monoclinic Bi3SbSe2Te4 (Cm)
functional: SevenNet-0+D3(BJ) (machine-learned potential)
volume: 31 Å³ per atom

monoclinic W2MoSi6 (C2/m)
functional: DFT-PBEsol
volume: 13 Å³ per atom

TaNbP2 (Pc)
functional: PET-OMAD-S (machine-learned potential)
volume: 16 Å³ per atom

tetragonal ZrSn2GeO8 (I-4)
functional: DFT-PBE
volume: 11 Å³ per atom

FeTi2S4 (C2/m)
functional: SevenNet-0 (machine-learned potential)
volume: 16 Å³ per atom

tetragonal LaScTa2O8 (I-4)
functional: DFT-PBEsol
volume: 12 Å³ per atom

tetragonal SnO2 (I-4)
functional: MACE-MPA-0 (machine-learned potential)
volume: 25 Å³ per atom
experimental value: SnO2 (P42/mnm): volume = 11.92 Å³/atom (diffraction)

beta-InGaO3
functional: DFT-PBEsol
volume: 12 Å³ per atom
experimental value: InGaO3 (P63/mmc): volume = 11.42 Å³/atom (diffraction)

MgCd3O4 (Amm2)
functional: SCAN
volume: 16 Å³ per atom

cubic BaRuO3
functional: DFT-PBEsol
volume: 13 Å³ per atom
experimental value: BaRuO3 (R-3m): volume = 13.78 Å³/atom (diffraction)

InGa2Al3N6 (Cm)
functional: PET-OMat-S (machine-learned potential)
volume: 12 Å³ per atom

cubic ordered Zn0.25Cd0.75S (P-43m)
functional: DFT-PBEsol
volume: 23 Å³ per atom

B3N2P (Imm2)
functional: PET-OMat-S+D3(BJ) (machine-learned potential)
volume: 8 Å³ per atom

wulfenite (PbMoO4) (I41/a)
functional: PET-OMat-S (machine-learned potential)
volume: 16 Å³ per atom
experimental value: volume = 14.90 Å³/atom (diffraction)

rhombohedral Li2Zn (R3m)
functional: DFT-PBE
volume: 17 Å³ per atom

cubic ordered Ta0.75Nb0.25 (Fm-3m)
functional: DFT-PBE
volume: 18 Å³ per atom

monoclinic ZrPtS2Se2 (Pm)
functional: PBE+D3(BJ)
volume: 21 Å³ per atom

cubic ordered Si0.125Ge0.875 (P-43m)
functional: GFN1-xTB (tight binding)
volume: 24 Å³ per atom

rock salt PbTe (Fm-3m)
functional: SevenNet-l3i5 (machine-learned potential)
volume: 35 Å³ per atom
experimental value: volume = 33.73 Å³/atom (diffraction)

trigonal CaCd2P2 (P-3m1)
functional: DFT-PBE
volume: 23 Å³ per atom
experimental value: volume = 22.28 Å³/atom (diffraction)

L12 PtFe3
functional: MEAM (force field)
volume: 13 Å³ per atom
experimental value: volume = 14.49 Å³/atom (diffraction)

rhombohedral TaCo2Ni (R-3m)
functional: SevenNet-0 (machine-learned potential)
volume: 12 Å³ per atom

In3AlGaN5 (Cm)
functional: DFT-PBEsol
volume: 13 Å³ per atom

tetragonal HfZr2N3 (I4/mmm)
functional: DFT-PBE
volume: 12 Å³ per atom